- HfSiO4 [I41/amd], +3% biaxial strain in the (001) plane: HSE06 computed bandgap energy 6.88 eV [expt.: unstrained HfSiO4 (amorphous): band gap = 6.0 eV]
- Co4Ni2AlIn5 [I4/mmm]: HSEsol V/N 13.8 A^3/atom
- tetragonal BaPt3Ga4 [#123]: PBEsol bulk modulus B 102 GPa
- hexagonal Ti2Sn [#194], at 8 gigapascals: PBEsol lowest q = 0 optical phonon frequency ν_opt (minus sign if imaginary) 65.62 1/cm
- orthorhombic BaSeS [#63]: r²SCAN+D3(BJ) direction-averaged hole mass m_h (harmonic mean) 0.653 mₑ
- Hg2Zn3SSe4 [R3m]: GW (G0W0 from r²SCAN) computed direct gap E_g,dir 0.724 eV
- MgTa2O6 [Amm2]: r2SCAN V/N 17.0 A^3/atom [expt.: MgTa2O6 (P42/mnm): volume = 11.38 Å³/atom (diffraction)]
- Sr2RuGa [R3m], at 1.5 GPa: PBEsol lowest q = 0 optical phonon frequency ν_opt (minus sign if imaginary) 78.31 1/cm
- full-Heusler MnNi2Sb: HSE06 lowest q = 0 optical phonon frequency ν_opt (minus sign if imaginary) 115.2 1/cm
- monoclinic MgZnSi2As4 [#7]: r2SCAN (remark: without LO-TO splitting) highest optical phonon frequency at Γ 406 1/cm
- monoclinic Nb6C2ON3 [#8], +1.2% (001) biaxial strain: PBEsol average DOS within approximately ±0.4 eV of the Fermi level 0.159 states/eV per atom, strain energy 5.655 meV atom⁻¹, half-trace of the in-plane stress tensor (compression negative) 6.444 GPa
- Al2Si2O7 [C2/m]: r2SCAN effective mass of electrons 0.42 mₑ
- orthorhombic ScNb2B4 [#71]: r2SCAN V/N 10.7 A^3/atom
- trigonal Ga6PAs3Sb2 [#156]: PBEsol V/N 24.1 A^3/atom
- rhombohedral Sn2Ge3S2Se3 [#160], -1.5% uniaxial strain parallel to [0001]: HSE06 computed bandgap energy 0.33 eV
- tetragonal Ti2WSi2 [#127]: revTPSS average DOS within approximately ±0.2 eV of the Fermi level 0.395 states/eV per atom